| Crystal | Functional | Cell volume per atom [Å³/atom] | experiment |
|---|---|---|---|
| wurtzite GaP | DFT (LDA) | 19.7 | GaP (F-43m): volume = 20.24 Å³/atom (diffraction) |